First-principles data

| Compound | Symmetry | Case | experimental value | Functional | Remark | Energy of formation [eV per atom] |
|---|---|---|---|---|---|---|
| SnGe3O8 | Pmmm | - | - | LDA | doubtful: it includes the strain energy of another functional's geometry | -2.0 |
| ordered Cd<sub>0.5</sub>Zn<sub>0.5</sub>Al<sub>2</sub>O<sub>4</sub> | F-43m | - | - | PBEsol | - | -2.6 |
| BiSbSTe<sub>2</sub> | R3m | - | - | PET-MAD-S 1.6+D3(BJ) (machine-learned potential) | - | -0.3 |
| InGa<sub>2</sub>Sb<sub>2</sub>Bi | P3m1 | - | - | PET-OMAD-S (machine-learned potential) | - | 0.0 |
| MoV4Si3 | I4/mcm | - | - | LDA | - | -0.6 |
| ordered Sn<sub>0.5</sub>Ge<sub>0.5</sub>O<sub>2</sub> | C2 | - | - | PBE | doubtful: it includes the strain energy of another functional's geometry | -1.4 |
| PbCrO4 | Cmmm | - | PbCrO4 (P21/c): formation enthalpy = -930.9 kJ/mol (298.15 K) | PBEsol | - | -1.3 |
| berlinite AlPO4 | P3121 | - | formation enthalpy = -1734 kJ/mol (298.15 K, HF solution calorimetry of Juza et al.) | MACE-MPA-0 (machine-learned potential) | - | -2.8 |
| TiV2MoO8 | P-1 | - | - | BLYP | doubtful: it includes the strain energy of another functional's geometry | -2.6 |
| Sb<sub>2</sub>S<sub>3</sub> | C2/m | 2D sheet, 1L | - | PBE+D3(BJ) | - | -0.3 |
| GeO<sub>2</sub> | I4/mmm | - | GeO2 (amorphous): formation enthalpy = -128.3 kcal/mol, or -1.855 eV/atom (298 K, glass) | r2SCAN+rVV10 | doubtful: it includes the strain energy of another functional's geometry | -1.7 |
| InBi<sub>2</sub>SbTe<sub>6</sub> | Pm | - | - | MACE-MPA-0+D3(BJ) (machine-learned potential) | - | -0.2 |